Computed values

crystal	space group	system	theory	remark	result	measured
rhombohedral Ta3Ru4Zn	R-3m	-	DFT-PBEsol	-	lattice parameter a 4.375 Å; lattice parameter c 21.53 Å; mass density 14.13 g/cm³; nearest-neighbor distance averaged over all atoms 2.650 Å	-
tetragonal Cu3AsS4	I-42m	1.5 GPa	DFT (r2SCAN)	-	lattice parameter a 5.227 Å; lattice parameter c 10.41 Å; mass density 4.598 g/cm³; nearest-neighbor distance averaged over all atoms 2.253 Å; min. S–1NN distance 2.245 Å; first-shell S bond distance (max.) 2.284 Å	Cu3AsS4 (luzonite, I-42m) at ambient pressure: a = 5.332 Å, density = 4.4 g/cm³
tetragonal TaMn2Ga	P4/mmm	+2.4% equibiaxial strain in (001)	DFT-PBEsol	-	lattice parameter a 4.168 Å; lattice parameter c 3.059 Å; mass density 11.27 g/cm³; nearest-neighbor distance averaged over all atoms 2.585 Å; min. Ta–1NN distance 2.585 Å; first-shell Ta bond distance (max.) 3.059 Å	-
monoclinic NbNO2F6	C2/m	1.5 GPa	r²SCAN+D3(BJ)	doubtful	lattice parameter a 8.674 Å; unit-cell parameter b 5.844 Å; lattice parameter c 4.882 Å; nearest-neighbor distance averaged over all atoms 1.671 Å; first-shell F bond distance (max.) 1.908 Å; relative volume change -6.258 %	-
alpha-Si3N4	-	-	hybrid DFT (HSE06)	-	lattice parameter a 7.742 Å; lattice parameter c 5.610 Å; mass density 3.200 g/cm³; nearest-neighbor distance averaged over all atoms 1.724 Å; min. Si–1NN distance 1.718 Å; first-shell Si bond distance (max.) 1.746 Å	a = 7.752, c = 5.62 Å (α, wool, X-ray diffraction), density = 3.2 g/cm³ (α, ceramic, hot pressed)
SnSi6C3Ge4	Cm	-	DFT-PBEsol	-	lattice parameter a 10.95 Å; unit-cell parameter b 3.164 Å; lattice parameter c 13.05 Å; mass density 4.528 g/cm³; nearest-neighbor distance averaged over all atoms 2.137 Å; interaxial angle β in the conventional cell 95.41 deg	-
monoclinic PtAuO2	P2/m	uniaxial strain ∥ [001]: -3%	DFT (r2SCAN)	-	lattice parameter a 6.086 Å; unit-cell parameter b 3.119 Å; lattice parameter c 6.033 Å; mass density 12.47 g/cm³; nearest-neighbor distance averaged over all atoms 2.090 Å; min. Au–1NN distance 1.992 Å	-
orthorhombic BaTl2O4	Cmcm	-	DFT (r2SCAN)	-	lattice parameter a 3.537 Å; unit-cell parameter b 11.41 Å; lattice parameter c 10.95 Å; mass density 9.172 g/cm³; nearest-neighbor distance averaged over all atoms 2.275 Å; min. Ba–1NN distance 2.635 Å	-
alpha-MoB2	P6/mmm	-	DFT (r2SCAN)	-	lattice parameter a 3.020 Å; lattice parameter c 3.325 Å; mass density 7.431 g/cm³; nearest-neighbor distance averaged over all atoms 1.966 Å	a = 3.04, c = 3.07 Å (C32), density = 7.8 g/cm³ (hexagonal)
orthorhombic NbW3Mo	Fmm2	8 GPa	DFT (r2SCAN)	-	lattice parameter a 3.156 Å; unit-cell parameter b 4.467 Å; lattice parameter c 22.42 Å; mass density 15.55 g/cm³; nearest-neighbor distance averaged over all atoms 2.713 Å; min. Mo–1NN distance 2.703 Å	-
tetragonal LaIrPdSb2	P4/nmm	uniaxial strain ∥ [001]: -1.5%	DFT (r2SCAN)	-	lattice parameter a 4.664 Å; lattice parameter c 10.28 Å; mass density 10.12 g/cm³; nearest-neighbor distance averaged over all atoms 2.790 Å; min. Ir–1NN distance 2.587 Å; first-shell Ir bond distance (max.) 2.615 Å	-
orthorhombic CsNpAgS3	Cmcm	+3.6% equibiaxial strain in (001)	DFT-PBEsol	-	lattice parameter a 4.197 Å; unit-cell parameter b 15.64 Å; lattice parameter c 10.17 Å; mass density 5.710 g/cm³; nearest-neighbor distance averaged over all atoms 2.684 Å; min. Ag–1NN distance 2.442 Å	CsNpAgS3 (Cmcm): a = 4.077, b = 15.144, c = 10.441 Å (100 K, diffraction, on the paper's own axes)
orthorhombic Y2Sc2InN5	Imm2	-	DFT (r2SCAN)	-	lattice parameter a 3.320 Å; unit-cell parameter b 4.734 Å; lattice parameter c 16.55 Å; mass density 5.776 g/cm³; nearest-neighbor distance averaged over all atoms 2.308 Å	-
Hf3Ti2In3	Immm	-	DFT (r2SCAN)	-	lattice parameter a 4.163 Å; unit-cell parameter b 4.311 Å; lattice parameter c 18.18 Å; mass density 9.931 g/cm³; nearest-neighbor distance averaged over all atoms 2.972 Å	-
ErPt3	Pm-3m	-	DFT-PBEsol	-	lattice parameter a 4.047 Å; mass density 18.85 g/cm³; nearest-neighbor distance averaged over all atoms 2.862 Å	a = 4.05 Å (ordered Cu3Au type)
monoclinic C18H8N4O2	C2/m	uniaxial strain ∥ [100]: +1%	r²SCAN+D3(BJ)	-	lattice parameter a 10.44 Å; unit-cell parameter b 15.95 Å; lattice parameter c 3.696 Å; mass density 1.690 g/cm³; nearest-neighbor distance averaged over all atoms 1.201 Å; min. N–1NN distance 1.310 Å	C18H8N4O2 (C2/m): a = 10.591, b = 16.035, c = 3.802 Å (296 K, X-ray diffraction, on the paper's own axes)